According to r2SCAN+rVV10, C$_{10}$H$_7$As$_3$ (P$\bar{1}$) has a theoretical lowest direct band-gap energy E$_{dir}$ of 1.595 eV.
According to r2SCAN+D3(BJ), C$_8$H$_7$BrO$_2$Ru (P$\bar{1}$) has a theoretical lowest direct band-gap energy E$_{dir}$ of 2.788 eV.
At the DFT-HSE06 level, ordered Cs$_{0.5}$K$_{0.5}$ZnP (P$\bar{3}$m1) (at the lattice parameters of CsKZn$_2$As$_2$) shows a theoretical lowest direct band-gap energy E$_{dir}$ of 1.300 eV.
According to DFT-HSE06, Ba$_2$SrTi$_3$O$_9$ (Cm) has a theoretical lowest direct band-gap energy E$_{dir}$ of 3.772 eV.
At the DFT-HSE06 level, K$_4$AuCuAsP (Cm) (pressure: 2 GPa) shows a theoretical lowest direct band-gap energy E$_{dir}$ of 1.804 eV and a reciprocal of the direction-averaged inverse hole effective mass of 1.759 m0.
According to WC, Ga$_2$AlP$_3$ (Cm) (pressure: 2 GPa) has a theoretical lowest direct band-gap energy E$_{dir}$ of 1.514 eV.
At the DFT-HSE06 level, Ba$_2$ScBiPb$_2$O$_9$ (Cmmm) shows a theoretical lowest direct band-gap energy E$_{dir}$ of 2.269 eV.
At the BEEF-vdW level, ordered AlP$_{0.75}$Sb$_{0.25}$ (P$\bar{4}$m2) shows a theoretical lowest direct band-gap energy E$_{dir}$ of 1.065 eV.
According to WC, LuHI2 (P63/mmc) (+1.6% uniaxial strain along [11-20]) has a theoretical lowest direct band-gap energy E$_{dir}$ of 2.974 eV.
According to DFT-HSE06, Tl2Te5 (Cmc21) has a theoretical lowest direct band-gap energy E$_{dir}$ of 0.424 eV.
According to DFT (LDA), β-MgMoO4 (C2/m) (+3% uniaxial strain along [100]) has a theoretical lowest direct band-gap energy E$_{dir}$ of 3.684 eV. When unstrained MgMoO4 (C2/m) is measured, the band gap is 4.97 eV (single crystal, optical absorption edge).
At the SCAN0 level, Rh4Sb4SeS3 (R3) shows a theoretical lowest direct band-gap energy E$_{dir}$ of 2.662 eV.
At the r2SCAN+rVV10 level, C$_{14}$H$_{14}$N$_4$O$_6$ (P$\bar{1}$) shows a theoretical lowest direct band-gap energy E$_{dir}$ of 2.279 eV.
According to rSCAN, MgCu$_2$F$_8$ (I422) has a theoretical lowest direct band-gap energy E$_{dir}$ of 1.313 eV.
According to HSE06+D3(BJ), ZnAs$_2$F$_{12}$ (P$\bar{1}$) (pressure: 3 GPa) has a theoretical lowest direct band-gap energy E$_{dir}$ of 7.085 eV.
At the r2SCANh level, ordered MgHf$_{0.5}$Zr$_{0.5}$N$_2$ (P2/m) ((001) in-plane biaxial strain of +1%) shows a theoretical lowest direct band-gap energy E$_{dir}$ of 2.135 eV.
At the DFT (LDA) level, thiourea (CH4N2S) (Pnma) (+1.2% uniaxial strain along [001]) shows a theoretical lowest direct band-gap energy E$_{dir}$ of 3.281 eV.
At the DFT-HSE06 level, Ba$_2$BiNbO$_6$ (R3) shows a theoretical lowest direct band-gap energy E$_{dir}$ of 4.013 eV and a reciprocal of the direction-averaged inverse hole effective mass of 1.898 m0. When Ba2BiNbO6 (double perovskite, R-3) is measured, the smallest direct gap is 3.24 eV (film, UV-vis transmission and reflection).
At the DD-r2SCANH+SOC level, ordered Mg$_{0.4}$Zn$_{0.6}$S$_{0.4}$Se$_{0.6}$ (Imm2) ((010) in-plane biaxial strain of +2%) shows a theoretical lowest direct band-gap energy E$_{dir}$ of 3.349 eV.
According to revTPSS, Ga4B3As7 (R3) has a theoretical lowest direct band-gap energy E$_{dir}$ of 1.791 eV.
At the DFT-HSE06 level, alpha-cristobalite GeO$_2$ (P4$_1$2$_1$2) (sheared by +2.4% between the [100] and [001] axes) shows a theoretical lowest direct band-gap energy E$_{dir}$ of 5.539 eV, a reciprocal of the direction-averaged inverse hole effective mass of 2.838 m0, a strain energy E$_s$ of 1.338 meV atom⁻¹ and a shear component of the stress tensor of 1.145 GPa. As measured, unstrained GeO2 (rutile, P42/mnm) has a band gap of 4.68 eV.
At the HSE06+D3 level, HfSn$_2$S$_2$Se$_4$ (Cm) (+0.8% uniaxial deformation along [010]) shows a theoretical lowest direct band-gap energy E$_{dir}$ of 1.706 eV, a strain energy E$_s$ of 0.838 meV atom⁻¹ and a longitudinal stress in uniaxial tension (+) or compression (−) of 0.886 GPa.
According to DFT (LDA), LiO$_2$Br (P4$_2$/ncm) ((001) in-plane biaxial strain of +1.2%) (remark: doubtful: it relaxed to a cell whose proportions differ from the given one's by over 8%) has a theoretical lowest direct band-gap energy E$_{dir}$ of 1.258 eV.
At the MS2 level, AgCd$_2$AlTe$_4$ (I$\bar{4}$2m) shows a theoretical lowest direct band-gap energy E$_{dir}$ of 1.211 eV.
At the DFT-HSE06 level, In$_2$TiF$_6$ (P$\bar{3}$m1) (+2.4% uniaxial deformation along [1$\bar{1}$00]) shows a theoretical lowest direct band-gap energy E$_{dir}$ of 3.972 eV, a strain energy E$_s$ of -0.533 meV atom⁻¹ and a longitudinal stress in uniaxial tension (+) or compression (−) of -0.261 GPa.
At the DFT-HSE06 level, Ba$_5$P$_4$ (Cmce) shows a theoretical lowest direct band-gap energy E$_{dir}$ of 1.813 eV.
According to GW (G0W0@r2SCAN), Mg$_2$Pb$_2$Zn$_3$S$_7$ (Cm) has a theoretical lowest direct band-gap energy E$_{dir}$ of 2.643 eV.
According to DFT-PBEsol, K$_2$Ag$_2$TiSe$_4$ (C222) has a theoretical lowest direct band-gap energy E$_{dir}$ of 1.362 eV.
At the DFT-PBEsol level, PbGe$_7$SeTe$_7$ (Cm) shows a theoretical lowest direct band-gap energy E$_{dir}$ of 0.240 eV.
According to evGW0@PBEsol, Ba$_3$SSe$_2$ (P$\bar{3}$m1) has a theoretical lowest direct band-gap energy E$_{dir}$ of 3.715 eV.
At the HSE06+D3 level, CH$_4$N$_2$Se (Pmc2$_1$) (pressure: 3 GPa) shows a theoretical lowest direct band-gap energy E$_{dir}$ of 3.778 eV.
At the rVV10 level, C6H5ClN2O2 (Pc) (at 2 GPa) shows a theoretical lowest direct band-gap energy E$_{dir}$ of 1.462 eV.